First-principles data

[optB86b-vdW] WPtS4 (P2/m), at 1.5 GPa: calculated electronic band gap = 0.00 eV
[HSE06@PBE] monoclinic InGaO3 (C2/m): calculated electronic band gap = 3.36 eV [lab value: band gap = 3.3 eV (β-Ga2O3 type, approximate)]
[DFT (r2SCAN)] Ta3Zr3Sb2 (Pmm2): calculated electronic band gap = 0.00 eV
[DFT-PBE] rock-salt NaI, +1% biaxial strain in the (111) plane: calculated electronic band gap = 3.44 eV [lab value: unstrained NaI (Fm-3m): band gap = 5.8 eV]
[HSE06@PBE] HfSn2S5Se, freestanding sheet, +1.5% biaxial strain in its plane: calculated electronic band gap = 1.57 eV
[DFT-PBE] Bi3AsO7 (P-1), +0.5% biaxial strain in the (001) plane: calculated electronic band gap = 2.07 eV
[HSE06@PBE] WMoSe2Te2 (P-6m2) (remark: doubtful: the step to a band edge, which was taken from another method's bands, may not hold here): calculated electronic band gap = 1.21 eV
[GW (G₀W₀@LDA)] beta-CsCl: calculated electronic band gap = 7.51 eV [lab value: CsCl (Pm-3m): band gap = 8.3 eV]
[PBE0] Cu2InGaTe4 (I-4), +3% uniaxial strain along [001]: calculated electronic band gap = 1.64 eV [lab value: Cu2InGaTe4 (alloy, I-42d): band gap = 1.27 eV (film, optical absorption)]
[DFT-PBEsol] Ge2Si3 (Imm2): calculated electronic band gap = 0.29 eV
[WC+SOC] cubic MoC: calculated electronic band gap = 0.00 eV [lab value: band gap = 0 eV (NaCl type, a metal, no gap)]
[HSE06@PBE] ZrSiC2 (P3m1), P3m1 order with 12% unlike pairs: calculated electronic band gap = 1.37 eV
[hybrid DFT (HSE06)] SrPbTi2O6 (Pmn2_1): calculated electronic band gap = 3.14 eV [lab value: Pb0.5Sr0.5TiO3 (alloy): optical gap = 3.55 eV (film)]
[GW (G₀W₀@PBE)] NaLiH2 (P4/mmm), -1% biaxial strain in the (001) plane: calculated electronic band gap = 5.80 eV
[DFT-PBE] Nb2S3Se, freestanding sheet, +4.8% biaxial strain in its plane: calculated electronic band gap = 0.00 eV
[GW (G₀W₀@LDA)] Mo2S3Se (P3m1), +3% biaxial strain in the (0001) plane, other dimensions held (remark: doubtful): calculated electronic band gap = 0.88 eV [lab value: Mo2S3Se (alloy, P63/mmc): optical gap = 1.79 eV (1 layer, photoluminescence)]
[GW (G₀W₀@PBE)] hexagonal LaCl3 (P63/m): calculated electronic band gap = 7.26 eV [lab value: band gap = 7.0 eV]
[HSE06@PBE] InGa2AlO6 (R3), -2.4% biaxial strain in the (0001) plane: calculated electronic band gap = 4.59 eV
[hybrid DFT (HSE06)] WMoO6, freestanding sheet, +1% uniaxial strain along a shortest lattice vector: calculated electronic band gap = 2.36 eV
[hybrid DFT (HSE06)] CaTi2O5 (Pmmn), at 5 GPa: calculated electronic band gap = 4.65 eV
[DFT-PBEsol] wurtzite GaN (P6_3mc), +2.4% uniaxial strain along [1-100]: calculated electronic band gap = 1.76 eV [lab value: unstrained GaN (wurtzite, P63mc): band gap = 3.4 eV (optical)]
[HSE06@PBE] AlBN2 (Cm), +1% biaxial strain in the (001) plane, other dimensions held: calculated electronic band gap = 3.73 eV
[DFT (LDA)] cubic CsPbCl3 (Pm-3m): calculated electronic band gap = 1.45 eV
[TPSS] Pb2TiSnO6 (P4/mmm): calculated electronic band gap = 1.87 eV